* GeZr [#216]: MACE-MPA-0 (machine-learned potential) cell volume per atom 28.8 Å³/atom
* Al4TiO8 [C2/m]: PBEsol cell volume per atom 10.2 Å³/atom
* Mn4RuTa [#216], +2% biaxial strain parallel to (111): MACE-MPA-0 (machine-learned potential) cell volume per atom 12.7 Å³/atom
* Cu3O [#162]: r²SCAN cell volume per atom 10.7 Å³/atom
* C2FeMnY4Zn2 [#139]: PET-OMat-S (machine-learned potential) cell volume per atom 18.2 Å³/atom
* AsBIn3P3 [#38]: PET-MAD-S 1.6 (machine-learned potential) cell volume per atom 22.4 Å³/atom
* Cs2H6KRu [#225]: HSE06 cell volume per atom 17.8 Å³/atom
* MnPt7 [#139]: r2SCAN-L cell volume per atom 15.5 Å³/atom
* Nb3Se2V [#99]: rVV10 cell volume per atom 19.1 Å³/atom
* GeInTe2 [#166]: optB88-vdW cell volume per atom 29.3 Å³/atom
* Y4BiP2Se [P2/m]: BEEF-vdW cell volume per atom 25.4 Å³/atom
* HfNZr2 [#5]: OFR2 cell volume per atom 17.7 Å³/atom
* ordered MgPbS1.5Se0.5 [#160]: PBEsol cell volume per atom 28.5 Å³/atom
* Ir2LaP2 [#139], at p = 6 GPa: r²SCAN cell volume per atom 17.4 Å³/atom
* La4O4Se3 [#38], -2.4% biaxial strain parallel to (010): PBEsol cell volume per atom 19.8 Å³/atom [expt.: unstrained La4O4Se3 (Amm2): volume 21.19 Å³/atom (diffraction)]
* MoRh [#123]: HSEsol cell volume per atom 14.0 Å³/atom